Computed values

According to optB88-vdW, the BaSb2Zn2 (11-20) surface (P-3m1, No. 164) (thickness t = 6.8 Å) has a calculated lowest direct bandgap of 0.873 eV. At the hybrid DFT (HSE06) level, the ordered Ga0.2Al0.8P0.4Sb0.6 (010) surface (Cm, No. 8) (thickness t = 4.2 Å) shows a calculated lowest direct bandgap of 2.327 eV. At the HSE12s level, a 2D form of CdI6Sn2 (C2/m, No. 12) (number of layers: 1) shows a calculated lowest direct bandgap of 2.874 eV. At the HSE06+D3 level, a 2D form of aluminum chloride (AlCl3) (R-3, No. 148) (3L) shows a calculated lowest direct bandgap of 7.057 eV. At the HSE06+D3 level, a sheet of InBr3 (C2/m) (2 layers) shows a calculated lowest direct bandgap of 4.117 eV. At the vdW-DF2 level, the ordered Mg0.5Zn0.5O (100) surface (Pmma, No. 51) (thickness t = 19.1 Å) shows a calculated lowest direct bandgap of 2.495 eV. When Mg0.5Zn0.5O (alloy, P63mc) is measured, the band gap is 4.5 eV (film). According to hybrid DFT (HSE06), the GaSe2Y (11-20) surface (R-3m, No. 166) (thickness t = 10.1 Å) has a calculated lowest direct bandgap of 1.514 eV. According to HSE06+D3, Br2FY (P63/mmc, No. 194) has a calculated lowest direct bandgap of 5.115 eV. At the r2SCAN+rVV10 level, a 2D form of cobalt(III) chloride (CoCl3) (C2/m, No. 12) (3L) shows a calculated lowest direct bandgap of 1.680 eV. According to HSEsol, ordered W0.5Mo0.5Se0.5Te1.5 (Pmn21, No. 31) has a calculated lowest direct bandgap of 1.276 eV and a hole conductivity effective mass (directional harmonic mean) of 1.315 m₀. At the rev-vdW-DF2 level, calcium tungstate (CaWO4) (P2/c, No. 13) shows a calculated lowest direct bandgap of 3.760 eV. At the hybrid DFT (HSE06) level, the As2Ga3Sb (10-10) surface (P31m, No. 157) (thickness t = 6.2 Å) shows a calculated lowest direct bandgap of 1.744 eV.